| Crystal | Space group | System | Method | Result | experiment |
|---|---|---|---|---|---|
| WAl2N4 | No. 148 | - | r²SCAN+rVV10 | magnetic moment per atom 0.00 Bohr magnetons per atom | - |
| Al13AgK2Te20 | No. 1 | - | r²SCAN+rVV10 | magnetic moment per atom 0.00 Bohr magnetons per atom | - |
| AlNi2Nd2(011) | No. 71 | no spin | r²SCAN | surface energy γ 1.09 J m⁻² | - |
| CaPo | No. 194 | hydrogen interstitial (H_i) | r²SCAN, against HSE06's band edges | EC − ED 1.33 eV; depth of the defect's deepest level from the nearer band edge 0.84 eV; acceptor level position above Ev 0.84 eV; H⁺ interstitial formation energy at the valence band edge 1.28 eV | - |
| SnIn3Pd4 | No. 146 | - | PBEsol | bulk modulus B0 131 GPa | - |
| Ga3LaCaO7 | No. 35 | - | HSE06 | calculated band gap Eg 4.99 eV | - |
| V2CrTe3(11-20) | No. 182 | slab: large | r²SCAN | H adsorption energy (r2SCAN) -0.12 eV | - |
| BiSiAsO6 | No. 149 | - | HSE06 | calculated band gap Eg 4.50 eV | - |
| CrTa5Te4 | Cmmm | - | r²SCAN+rVV10 | bulk modulus B0 68 GPa | - |
| InSiS3 | No. 148 | - | r²SCAN+rVV10 | formation enthalpy -0.74 eV/atom | - |
| Sn3Cu4Sb | No. 156 | - | r²SCAN+rVV10 | energy relative to competing phases 44 meV atom⁻¹; total DOS at the Fermi energy 0.35 per eV per atom | - |
| GeSe | No. 9 | - | optB86b-vdW | volume per atom 23.9 Å³/atom | GeSe (Pnma): volume = 22.57 Å³/atom (diffraction) |